According to PBEsol, the neutral hafnium vacancy ($\mathrm{V_{Hf}}$) (next to 1 S, 3 Se and 2 Te) in a sheet of Hf$_3$S$_2$Se$_2$Te$_2$ (periodic cell with 27 atoms) has a work function of 5.66 eV. According to PBEsol, a (001)-oriented film of Co$_2$Ni$_2$Cu (~12 Å thick, indexed on the ordered crystal's axes, outermost Co replaced by Pt) has a work function of 5.49 eV. At the PBE level, a (110)-oriented B2 CoTi surface [#221] (film thickness 10.5 Å) shows a work function of 4.08 eV. At the LDA level, a (10-10)-oriented hexagonal PdSe surface [#194] (film thickness 9.9 Å) shows a work function of 5.45 eV. At the PBE level, a (11-20)-oriented rhombohedral NiFe surface [#166] (film thickness 7.4 Å) shows a work function of 3.75 eV. According to PBE, the (010) surface of SnPbSi3CGe4 [Cm] (5.8 Å film) has a work function of 4.48 eV. At the PBE level, a (100)-oriented tetragonal LaNi$_2$P$_2$ surface [#139] (film thickness 6.0 Å) shows a work function of 3.86 eV. At the PBEsol level, a (11-20)-oriented rhombohedral PdNi surface [#166] (film thickness 8.0 Å) shows a work function of 4.78 eV. At the PBEsol level, a (100)-oriented orthorhombic ordered NiGe$_{0.5}$Si$_{0.5}$ surface [#31] (film thickness 8.4 Å) shows a work function of 4.77 eV. According to vdW-DF2, a (010)-oriented orthorhombic WMoO$_5$ surface [#38] (film thickness 9.3 Å) has a work function of 4.23 eV. At the r2SCAN level, a (11-20)-oriented trigonal Ga$_2$CO surface [#156] (film thickness 10.0 Å) (remark: doubtful) shows a work function of 5.09 eV. According to PBEsol, the (001) surface of AgCuSn [I4/mmm] (6.3 Å film) (remark: doubtful) has a work function of 4.23 eV. According to PBEsol, a (111) film of NiAs2 (about 10 Å thick, with P for the outermost As) (remark: doubtful) has a work function of 5.08 eV. At the PBEsol level, a (010)-oriented orthorhombic IrCuGe$_2$ surface [#58] (film thickness 9.8 Å) shows a work function of 4.55 eV. According to optB88-vdW, a (001)-oriented film of ordered PtGe$_{0.5}$Si$_{0.5}$ (approximately 7 Å thick, indexed in the unit cell of the ordered structure) has a work function of 5.00 eV. At the PBE+D3(BJ) level, a sheet of WTe2 [Pmn21] (2 layers) (remark: doubtful: the result may have an error that comes from the set-up or the analysis) shows a work function of 4.39 eV. When WTe2 (Pmn21) is measured, the work function is 4.9 eV ((001) face, laser ARPES).